Calculated properties

[DFT-HSE06] LiZrIrPb in F-43m: theoretical band gap Eg = 2.00 eV
[DFT-r2SCAN] tetragonal Al2PdV in P4/mmm: theoretical band gap Eg = 0.00 eV
[DFT-HSE06] Ag3AlTe4 in I-42m: theoretical band gap Eg = 0.00 eV
[DFT-HSE06] rhombohedral SnCrSe2 in R-3m: theoretical band gap Eg = 0.00 eV
[DFT-r2SCAN] orthorhombic Zn4CuNiLa2 in Amm2: theoretical band gap Eg = 0.00 eV
[DFT-HSE06] monoclinic RhCuF5 in C2/c: theoretical band gap Eg = 3.35 eV
[DFT-HSE06] Rb2AgCl3F in Immm: theoretical band gap Eg = 0.00 eV
[DFT-HSE06] trigonal PaTlNaCl6 in P-31c: theoretical band gap Eg = 3.41 eV
[DFT-HSE06] trigonal HfAgRbF6 in P-31c: theoretical band gap Eg = 5.37 eV
[DFT-HSE06] Na3OsO5 in P3121: theoretical band gap Eg = 1.98 eV
[DFT-HSE06] NaLi3TiS4 in P-43m: theoretical band gap Eg = 3.74 eV
[r2SCAN+U] orthorhombic U3O6S2 in Amm2: theoretical band gap Eg = 0.77 eV
[DFT-HSE06] tetragonal Mg3PN in P4/mbm: theoretical band gap Eg = 2.28 eV
[DFT-r2SCAN] ZrSnGe2O7 in C2: theoretical band gap Eg = 3.34 eV
[DFT-HSE06] BaGd2S4 in Pnma: theoretical band gap Eg = 2.62 eV
[r2SCAN+rVV10] monoclinic C3H5N5 in P2_1/c: theoretical band gap Eg = 3.94 eV
[DFT-HSE06] Bi3Mg2Nb3O14 in R-3m: theoretical band gap Eg = 3.44 eV
[DFT-r2SCAN] orthorhombic Pb2CaBa3 in Ibam: theoretical band gap Eg = 0.30 eV
[DFT-HSE06] MgRuRhSb in F-43m: theoretical band gap Eg = 0.00 eV
[GW (G₀W₀@r2SCAN)] monoclinic Be2Ge2AsP3 in C2: theoretical band gap Eg = 1.69 eV
[DFT-HSE06] cubic Co4Cu3BiO12 in Im-3: theoretical band gap Eg = 1.74 eV
[r2SCAN+rVV10] orthorhombic MgSrCs2Sb2 in Ibam: theoretical band gap Eg = 1.60 eV
[DFT-HSE06] tetragonal Ca8Sb4H2O in I4/mmm: theoretical band gap Eg = 1.41 eV
[DFT-HSE06] monoclinic ReBa2RbO6 in P2_1/c: theoretical band gap Eg = 3.47 eV
[DFT-r2SCAN] tetragonal RhMgLa2Sr in P4/mmm: theoretical band gap Eg = 0.00 eV
[DFT-HSE06] monoclinic BiCsGeS4 in P2_1/c: theoretical band gap Eg = 2.58 eV [experimental value: BiCsGeS4 (monoclinic): band gap = 2.28 eV]
[DFT-HSE06] Rb2CuZn3F12 in P21/m: theoretical band gap Eg = 0.00 eV
[DFT-HSE06] orthorhombic germanium(II) sulfide (GeS) in Fddd: theoretical band gap Eg = 1.19 eV [experimental value: GeS (Pnma): band gap = 1.59 eV (single crystal, room-temperature absorption)]
[DFT-r2SCAN] orthorhombic Al4Pd2ScCa in Amm2: theoretical band gap Eg = 0.00 eV
[DFT-r2SCAN] Y2ZnSe in Cmcm: theoretical band gap Eg = 0.00 eV
[DFT-r2SCAN] monoclinic Zn11IrCa in C2/m: theoretical band gap Eg = 0.00 eV
[DFT-HSE06] monoclinic C9H9F3N2O3S in P2_1: theoretical band gap Eg = 4.56 eV